First-principles data

DFT (PBEsol) run on Li3SrGaTe4 (lithium strontium gallium telluride) (P-43m), Hg at the Ga position (HgGa), 1 out of 4 (remark: doubtful) finished: net spin magnetization integrated over the cell = 0.987 μ_B
DFT (PBE) run on HfTi3O8 (Cmmm), N substituting for O (site 2 of 3), 12.5% N finished: computed maximum bandgap in the neighbourhood of the Fermi energy = 1.454 eV, computed energy gap between occupied and unoccupied states = 0.180 eV
DFT (PBE) run on pyrite-type CdSe2 (Pa-3), (0 0 1) surface plane, film thickness 13.5 Å finished: electron affinity = 4.3 eV
r2SCAN meta-GGA run on CGe3Si4 (Cm) finished: DOS within ~0.4 eV of EF = 0.062 states/eV per atom
DFT (PBEsol) run on ordered Hf0.25Zr0.25Ti0.5O2 (I-4m2), neutral O vacancy defect (VO) (site 2 of 2), supercell size: 36 atoms, reference: pure elements (remark: doubtful: it includes the strain energy of another functional's geometry) finished: ΔEf = 6.0 eV
DFT (PBEsol) run on Ge7Si (R3), As substituting for Si, 1 in 4 (remark: doubtful) finished: DOS within ~0.4 eV of EF = 0.240 states/eV per atom
MACE-MPA-0 (machine-learned potential) run on antiperovskite Sr3SnO (Pm-3m) finished: bulk elastic modulus = 46 GPa
PBE+D3(BJ) run on γ-GaSe (R3m) finished: length of lattice vector a = 3.780 angstrom, length of lattice vector c = 23.80 angstrom, ρ = 5.031 g/cc, mean nearest-neighbour distance = 2.467 angstrom, mean interlayer distance = 7.933 angstrom; vs measured: a = 3.75, c = 24 Å (3-layer polytype); GaSe (hexagonal, layered): density = 5.03 g/cm³
DFT (PBE) run on FeGaO6Sb2 (R3), Sn at the Sb position (SnSb) (site 2 of 2), 1 out of 6 (remark: doubtful) finished: computed energy gap between occupied and unoccupied states = 0.000 eV
DFT (PBE) run on ordered Al0.5Ga1.5NP (P3m1), neutral P vacancy defect (VP) (next to 3 Al and 1 Ga), +2.4% biaxial (0001) strain, 32-atom supercell, elemental reference states (remark: doubtful: it includes the strain energy of another functional's geometry) finished: ΔEf = 2.4 eV
DFT (PBEsol) run on CoGeNiSi (Pmm2) (remark: doubtful: it includes the strain energy of another functional's geometry) finished: formation energy = -0.4 eV per atom
DFT (PBE) run on NbMo2 (P-3m1), (0001) surface, 5.6 Å film finished: mean nearest-neighbour distance = 2.544 angstrom, extent of the slab's atomic coordinates along the surface normal = 4.065 angstrom, minimum nearest-neighbour distance = 2.475 angstrom
DFT (PBEsol) run on VCoNiSi3 (vanadium cobalt nickel silicide) (R3m), Ti at the vanadium position (Ti_{V}), 1 out of 4 finished: length of lattice vector a = 3.783 angstrom, length of lattice vector c = 18.91 angstrom, average distance from the dopant site to its 4 nearest neighbors = 2.359 angstrom, change in average atomic volume = 0.995 %
DFT (PBEsol) run on cubic Heusler GaMn3, (1 1 0) surface plane, film thickness 4.0 Å (remark: not the ground state; doubtful) finished: magnetic moment = 0.6 μ_B/atom
MACE-MPA-0 (machine-learned potential) run on B1 CGe finished: bulk elastic modulus = 169 GPa
HSE06@PBE run on ClCsITl (P4mm) finished: computed lowest direct bandgap = 3.349 eV
PBEsol+D3(BJ) run on BrClH2Sr2 (P4mm), neutral interstitial Br (Br_{i}), supercell of 24 atoms finished: computed maximum bandgap in the neighbourhood of the Fermi energy = 2.034 eV, computed energy gap between occupied and unoccupied states = 0.314 eV
PBE0@PBE run on zinc-blende SiGe (F-43m), (110) surface, 15.8 Å film, hydrogen-capped finished: valence band maximum below the vacuum level = 5.2 eV
MS2 run on Mo, (001) film, about 8 Å thick finished: work function Φ = 4.0 eV
DFT (PBE) run on CuAu-ordered Ga0.5Al0.5N, Si at the N position (SiN), 12.5% Si substitution finished: length of lattice vector a = 3.282 angstrom, length of lattice vector c = 4.637 angstrom, average distance from the dopant site to its 4 nearest neighbors = 2.223 angstrom, change in average atomic volume = 11.52 %
DFT-LDA run on ordered MoTe0.5S1.5 (Cm), freestanding sheet, 1-layer (remark: doubtful) finished: electron affinity = 3.7 eV
DFT (PBEsol) run on ordered KMg0.5Zn0.5F3 (I4/mmm), Cs at the K position (CsK), 1 out of 6 (remark: doubtful: it includes the strain energy of another functional's geometry) finished: energy of substitution = 0.5 eV
r2SCAN meta-GGA run on TiNbO4 (titanium niobium oxide) (I-4m2), (1 0 0) surface plane, film thickness 3.9 Å finished: DOS within ~0.2 eV of EF = 0.388 states/eV per atom
DFT (PBE) run on matlockite-type BrFSr, (1 0 0) surface plane, film thickness 6.3 Å finished: valence band maximum below the vacuum level = 5.6 eV